We ran DFT (PBEsol) on ordered Cd₀.₅Zn₀.₅SiO₃ (space group No. 146) and found that its formation energy from the elements is -2.16 eV/atom.
We ran PET-OMAD-S (machine-learned potential) on B₂NP (space group No. 160) (-2.4% (0001) biaxial strain, out-of-plane dimension fixed) and found that its E_strain is 16.32 meV/atom and its ⟨σ∥⟩ (tension positive) is -13.07 GPa.
When AlInSb2 (space group F-43m) is calculated with SCAN (remark: doubtful: it includes the strain energy of another functional's geometry), the formation energy from the elements is -0.17 eV/atom.
When AgCuCl₂ (space group No. 166) is calculated with DFT (PBE) (remark: doubtful: the gap is so narrow that the bands may be crossed or inverted), the calculated bandgap energy is 0.04 eV.
We ran DFT-LDA on TlSe-type InGaSe2 (space group I4/mcm) (-0.75% biaxial strain in the (110) plane) and found that its E_strain is 0.682 meV/atom and its ⟨σ∥⟩ (tension positive) is -0.621 GPa.
When Li₂PbNSb (space group No. 123) is calculated with PET-OMAD-S (machine-learned potential), the shear modulus (VRH average) is 16.62 GPa, the Hill Young's modulus EH is 45.27 GPa, the elastic modulus C11 is 72.99 GPa, the elastic modulus C12 is 59.48 GPa, the elastic modulus C13 is 29.70 GPa and the elastic modulus C33 is 107.7 GPa.
We ran DFT (PBE) on 3R-CuInO₂ ((101̄0)-plane biaxial strain: -0.8%) and found that its E_strain is 1.534 meV/atom and its ⟨σ∥⟩ (tension positive) is -2.007 GPa.
We ran DFT (PBE) on stannite-type Ag₂ZnSnS₄ and found that its lowest optical-branch frequency at the BZ center (negative for an imaginary mode) is 44.66 cm^-1.
When hcp Mg (space group P63/mmc) is calculated with MACE-MPA-0 (machine-learned potential), the cell volume per atom is 22.8 Å3/atom. In the lab, it shows a volume of 23.24 Å³/atom (diffraction).
When SrZrO3 (space group Pnma) (-2% uniaxial strain along [010]) is calculated with DFT (PBEsol), the cell volume per atom is 13.5 Å3/atom. Experiment gives unstrained SrZrO3 (Pnma) a volume of 13.79 Å³/atom (diffraction).
When cubic ZrC is calculated with r²SCAN+rVV10, the formation energy from the elements is -1.08 eV/atom. When it is measured, the formation enthalpy is -47.7 kcal/mol, or -1.03 eV/atom (cubic).
When PbHfH₆ (space group No. 12) is calculated with DFT (PBEsol), the DOS within ~0.2 eV of EF is 0.098 states/eV per atom.
When TiRuNiPt (space group No. 99) is calculated with LAK, the DOS within ~0.2 eV of EF is 1.026 states/eV per atom and the mean Fermi speed is 2.201 10⁵ m/s.
When LaLuO₃ (space group No. 156) ((0001)-plane biaxial strain: -0.8%) is calculated with DFT (PBEsol), the unit-cell parameter a is 3.699 angstrom, the unit-cell parameter c is 5.909 angstrom, the crystal density is 8.581 g/cm3, the average nearest-neighbour interatomic distance is 2.253 angstrom, the shortest O–neighbor distance in the first coordination shell is 2.127 angstrom and the distance from oxygen to the furthest atom in its first coordination sphere is 3.096 angstrom.
We ran DFT (PBE) on In2GaAlO6 (space group P-6m2) (remark: without LO-TO splitting) and found that its ω_max(Γ) is 694 cm^-1.
When ordered Sn₀.₅Si₀.₅O₂ (space group No. 65) is calculated with DFT (PBE), the directionally averaged hole effective mass (harmonic mean) is 1.411 m₀.
When Si₃GeSn₂ (space group No. 8) (under uniaxial strain of -2.25% in the [001] direction, other dimensions fixed) is calculated with MACE-MPA-0 (machine-learned potential), the E_strain is 4.459 meV/atom and the uniaxial stress (tension positive) is -2.556 GPa.
We ran PET-OMat-S (machine-learned potential) on Hf₂Au (space group No. 139) and found that its cell volume per atom is 20.6 Å3/atom. Experiment gives it a volume of 20.19 Å³/atom (diffraction).
We ran DFT-LDA on ordered AlTe₀.₅Se₀.₂₅S₀.₂₅ (space group No. 156) and found that its calculated bandgap energy is 0.77 eV.
We ran DFT (PBE) on rock-salt LiBr (space group Fm-3m) (at 1.5 GPa) and found that its effective mass of electrons is 0.34 m₀.
We ran r²SCAN+rVV10 on ZrSiS₄ (space group No. 65) and found that its DOS within ~0.2 eV of EF is 0.100 states/eV per atom.
We ran DFT (PBEsol) on ordered W₀.₅Mo₀.₅O₃ (space group No. 103) ((110)-plane biaxial strain: +1%) and found that its E_strain is 1.690 meV/atom and its ⟨σ∥⟩ (tension positive) is 1.923 GPa.
We ran DFT (PBEsol) on TaMo₂ (space group No. 164) (remark: without LO-TO splitting) and found that its ω_max(Γ) is 232 cm^-1.
When ordered Sn₀.₅Si₁.₅GeC (space group No. 6) (applied [001]–[010] shear of +2.4%) is calculated with GFN1-xTB (tight binding) (remark: doubtful: it relaxed to a cell whose proportions differ from the given one's by over 8%), the DOS within ~0.2 eV of EF is 0.239 states/eV per atom, the E_strain is 1.396 meV/atom and the shear component of the stress tensor is 1.160 GPa.
When PtNiSi (space group No. 216) is calculated with SevenNet-0 (machine-learned potential), the cell volume per atom is 14.2 Å3/atom.
When Co₄Hf₄Ge₇ (space group No. 139) is calculated with DFT (PBE), the cell volume per atom is 15.1 Å3/atom.
We ran DFT-LDA on Pb₂ZrSnO₆ (space group No. 160) and found that its cell volume per atom is 13.8 Å3/atom.
When marcasite FeS2 (space group Pnnm) is calculated with DFT-LDA (remark: doubtful), the static εr is 26.9. As measured, FeS2 (Pa-3) has a static permittivity of 26.31 (infrared reflectivity oscillator fit).
When a two-dimensional structure of ordered ZrS₀.₅Se₁.₅ is calculated with r2SCAN meta-GGA, the CBM depth below vacuum is 5.15 eV.
We ran DFT (PBE) on a two-dimensional structure of Hf₃S₄Se₂ (in-plane uniaxial ε = +0.5%, ⊥ shortest lattice translation) and found that its calculated bandgap energy is 0.94 eV.
When Al₂GaN₃ (space group No. 139) is calculated with PBEsol0, the calculated smallest direct gap is 5.646 eV. Experimentally, Al2GaN3 (alloy, P63mc) has a band gap of 4.87 eV (film, optical transmittance and reflectance).
We ran LDA (VWN) on Ru₃Si (space group No. 225) and found that its DOS within ~0.2 eV of EF is 1.492 states/eV per atom, its mean Fermi speed is 2.197 10⁵ m/s, its spin polarization around the Fermi energy is 8.47 % and its largest atomic spin magnetic moment is 0.753 μB.